{"formula": "cubic HfO2", "sg": "Fm-3m", "xc": "DFT-HSE06", "calculated least direct gap [eV]": 5.42, "density [g/cm³]": 10.82, "energy above competing phases [meV/atom]": 76, "lab value": "density = 10.3 g/cm³ (fluorite, high-temperature phase); HfO2 (phase not stated): smallest direct gap = 5.9 eV"}
{"formula": "Mg2RuH4", "sg": "Cmcm", "xc": "DFT-HSE06", "calculated least direct gap [eV]": 2.96}
{"formula": "pyrite-type TiO2", "xc": "DFT-HSE06", "calculated least direct gap [eV]": 3.27, "lab value": "TiO2 (anatase, I41/amd): smallest direct gap = 3.5 eV"}
{"formula": "AgBiI4", "sg": "Imma", "xc": "DFT-PBE", "calculated least direct gap [eV]": 1.24, "lab value": "AgBiI4 (alloy, Fd-3m): smallest direct gap = 1.8 eV (film, UV-vis absorption)"}
{"formula": "Cs3Co2Fe2O8", "sg": "C2", "xc": "r²SCAN+U", "calculated least direct gap [eV]": 1.03}
{"formula": "Sc2Sn3I8Br4", "sg": "C2/m", "xc": "DFT-HSE06", "calculated least direct gap [eV]": 2.12}
{"formula": "NaCaBi", "sg": "Pnma", "xc": "DFT-HSE06", "calculated least direct gap [eV]": 0.81}
{"formula": "BaFe2O4", "sg": "Cmc21", "xc": "r²SCAN+U", "calculated least direct gap [eV]": 3.58}
{"formula": "EuMg(CO3)2", "sg": "R-3", "xc": "DFT-r2SCAN", "calculated least direct gap [eV]": 1.09}
{"formula": "CoO2H", "sg": "Pnnm", "case": "ISPIN = 1", "xc": "r²SCAN+rVV10", "calculated least direct gap [eV]": 1.62}
{"formula": "Cs2AgAuCl6", "sg": "P4/mbm", "xc": "DFT-HSE06", "calculated least direct gap [eV]": 1.70}
{"formula": "NaGe2Cl5", "sg": "C2", "xc": "DFT-HSE06", "calculated least direct gap [eV]": 4.67}